monoclinic Al$_{3}$Ga$_{3}$P$_{2}$As$_{4}$ (Cm) by DFT-HSE06 → calculated min. direct gap 2.008 eV
zinc-blende GaAs (F-43m) by PBE+D3(BJ) → calculated min. direct gap 0.393 eV; vs experiment: band gap 1.42 eV (zincblende, 298 K)
HfP2S6 (Fdd2) by DFT (LDA) → calculated min. direct gap 2.236 eV
rhombohedral GaAlO$_{3}$ (R3), (0001) biaxial strain, ε = +2.25% by GLLB-SC → calculated min. direct gap 5.543 eV; vs experiment: GaAlO3 (alloy, R-3c): band gap 6.45 eV (film, XPS energy-loss onset)
tetragonal lithium metatantalate (LiTaO$_{3}$) (P4/mbm) by GW (G0W0@PBE) → calculated min. direct gap 3.946 eV; vs experiment: LiTaO3 (R3c): smallest direct gap 4.9 eV (298 K)
Ga4Te2SeS (P3m1) by PBE+D3(BJ) → calculated min. direct gap 0.286 eV
BaPbZr2O6 (I4mm), +1.6% biaxial strain in the (001) plane by PBE0@PBE → calculated min. direct gap 5.861 eV
monoclinic AlPS$_{2}$Te$_{2}$ (C2), (001) biaxial strain, ε = -1.5% by DFT-HSE06 → calculated min. direct gap 1.034 eV
trigonal trimagnesium diantimonide by LDA (VWN) → calculated min. direct gap 1.034 eV
trigonal GeBi$_{2}$Sb$_{2}$S$_{7}$ (P$\bar{3}$m1) by HSE06@PBE → calculated min. direct gap 0.857 eV
orthorhombic ordered In$_{0.25}$Al$_{0.75}$Sb (Pmm2), (100) biaxial strain, ε = -0.75% by HSE06@PBE → calculated min. direct gap 1.439 eV
trigonal disodium selenite (Na$_{2}$SeO$_{3}$) (P321) by HSE06@PBE → calculated min. direct gap 5.705 eV